Simulation summary

## ordered SnSe0.5Te0.5 in P2_1/m, sheet, 1 layer
optB86b-vdW results
ionisation energy: 4.42 eV

## Al3CuPt in P-3m1, Zn(Al) (next to 6 Al, 1 Cu and 4 Pt), 1 in 18
optB86b-vdW results
mean density of states in a window of roughly ±0.4 eV centred on EF: 0.182 states/eV per atom

## Li2BiNbO6 in R-3
DFT (LDA) results
calculated energy band gap: 1.61 eV

## chromium(III) oxychloride in Pmmn
rev-vdW-DF2 results
cell parameter a: 3.188 Å
lattice constant b: 3.852 Å
c: 7.700 Å
crystallographic density Dx: 3.634 g/cc
mean nearest-neighbour distance: 2.090 Å
average spacing between adjacent layers: 7.700 Å
lab value: a = 3.179 Å (on the paper's own axes), density 3.5 g/cm³

## CrGaO3 in R3c, neutral O vacancy, 40-atom cell
DFT (LDA) results
net magnetic moment of the simulation cell (spin only): 24 Bohr magnetons
largest on-site spin moment: 3.145 Bohr magnetons

## Ca3PI3 in Pm-3m, neutral I-on-P antisite, 28-atom cell
DFT-PBE results
average nearest-neighbor outward relaxation at the defect site: 0.372 Å
maximum change in position of a host atom: 0.372 Å

## CuAu-ordered GaP0.5As0.5
r²SCAN+D3(BJ) results
calculated energy band gap: 1.33 eV
lab value: GaP0.5As0.5 (alloy, F-43m): band gap 2.0 eV (300 K)

## Ca2CuAl7 in P4mm
DFT-r2SCAN results
mean density of states in a window of roughly ±0.4 eV centred on EF: 0.241 states/eV per atom